1. HgGeSe2, nanosheet, two layers, turned 180°, Se over a hollow: hybrid DFT (HSE06) computed band gap 0.00 eV
2. K2SeBr3Cl3 (R3m), 1 + 1 superlattice: DFT-PBE volume 31.5 Å³/atom
3. ordered Cd0.5Hg0.5As2 (P2221), 2 + 2 superlattice: DFT-PBEsol energy of formation 0.01 eV/atom
4. PtTe, sheet: rev-vdW-DF2 work function 4.89 eV
5. AlGaAsP (Pmm2), 2 + 2 superlattice: GW (G₀W₀@PBE) computed band gap 2.07 eV
6. Cu2RhNiAl4 (Pmm2): PET-OMat-S (machine-learned potential) bulk modulus 142 GPa
7. VCr (Pm-3m), 1 + 1 superlattice: SCAN density of states within about 0.4 eV of the Fermi level 0.873 states/eV per atom, Drude plasma energy (mean over directions) 7.502 eV, resistivity times mean free path, ρλ (mean over directions) 5.643 10⁻¹⁶ Ω m²
8. ordered PtGe0.5Si0.5 (Pmn21): DFT (LDA) density of states within about 0.4 eV of the Fermi level 0.254 states/eV per atom
9. fct PtFe: DFT-PBE density 14.89 g/cm³, mean distance to the nearest neighbour 2.695 Å, lattice constant a 2.726 Å, lattice constant c 3.767 Å, mean distance from Pt to its 12 nearest neighbours 2.705 Å; vs experiment: a = 2.724, c = 3.72 Å (X-ray diffraction); PtFe (tetraferroplatinum, P4/mmm): density = 15.07 g/cm³
10. tungsten(IV) telluride, nanosheet, two layers, turned 180°, Te over a hollow: DFT (r2SCAN) ionization energy 4.82 eV
11. Cd2ZnHgS2Se2 (P3m1), 3 + 3 superlattice: PET-OMAD-S (machine-learned potential) volume 25.1 Å³/atom
12. tungsten mononitride (P63/mmc): SevenNet-l3i5 (machine-learned potential) volume 10.1 Å³/atom; vs experiment: WN (P-6m2): volume = 10.23 Å³/atom (diffraction)
13. Mn2NiCuBiSb (Pmm2), 1 + 1 superlattice: DFT-PBEsol net moment 1.44 μB/atom
14. In4Ga2Sb3As3 (P-4m2), 1 + 1 superlattice: DFT (r2SCAN) energy of formation -0.28 eV/atom
15. SnBiSbTe4, sheet, two layers, turned 180°, Te over a deeper Te: rev-vdW-DF2 computed smallest direct gap 0.483 eV
16. iron dibromide, nanosheet, two layers, turned 180°, Br over Br: DFT (LDA) work function 5.26 eV
17. tin ditelluride, nanosheet, two layers, parallel, Te over Te: PBE+D3 work function 4.79 eV
18. IrCoSi2 (iridium cobalt silicide) (Pmc21): DFT-PBEsol (remark: doubtful: it includes the strain energy of another functional's geometry) energy of formation -0.67 eV/atom
19. YInCl2, sheet, two layers, turned 180°, Cl over In: DFT (LDA) computed band gap 0.00 eV
20. zirconium disulphide, nanosheet, two layers, turned 180°, S over Zr: DFT (LDA) computed band gap 0.90 eV
21. Zn2GeS4 (I-42m): SCAN computed band gap 2.74 eV
22. AuSb4 (gold antimonide) (Ccce): PET-OMAD-S (machine-learned potential) volume 26.0 Å³/atom
23. MnFe6Co intermetallic (Amm2): DFT-PBEsol density of states within about 0.4 eV of the Fermi level 1.026 states/eV per atom, spin polarisation near the Fermi level 33.49 %, largest spin moment on one atom 2.324 μB
24. Al4P2AsSb (I-4): GFN1-xTB (tight binding) bulk modulus 71 GPa